Calculated properties

| crystal | space group | case | functional | remark | result | experiment |
|---|---|---|---|---|---|---|
| Hf2GeSiO8 | C2 | La substituting for Hf (site 1 of 2), 1 in 4 | r²SCAN | - | net spin magnetization integrated over the cell 1 μB; maximum atom-resolved spin moment 0.209 μB | - |
| Cl₄KOOs | - | 2D sheet | rVV10 | - | work function 6.76 eV | - |
| monoclinic GeSe | C2/m | - | HSE | - | calculated bandgap 0.20 eV | GeSe (orthorhombic, Pnma): band gap 1.16 eV |
| SrCaTa2N2O4 | Pm | - | r²SCAN | - | ρ 7.423 g/cm3; mean nearest-neighbour distance 2.053 angstrom; unit-cell parameter a 5.709 angstrom; cell parameter along the b axis 3.960 angstrom; cell length c 5.754 angstrom; interaxial angle β in the conventional cell 90.50 ° | - |
| NbPd3 | P63/mmc | - | vdW-DF3-opt2 | - | average volume per atom 15.3 Å³/atom | NbPd3 (I4/mmm): volume 15.01 Å³/atom (diffraction) |
| KTcO3 | P21/m | (001) surface, 19.6 Å film | HISS | doubtful: it includes the strain energy of another functional's geometry | surface energy σ 0.15 J m⁻² | - |
| La2Pd3Zn6 | P31m | neutral La vacancy, 33-atom cell, from the pure elements | GGA-PBEsol | - | formation energy 3.62 eV | - |
| tetragonal lanthanum iridium gallium germanide (LaIr₂GaGe) | P4/nmm | (100)-oriented surface, 12.6 Å thick film | MS-PBEl | - | work function 3.67 eV | - |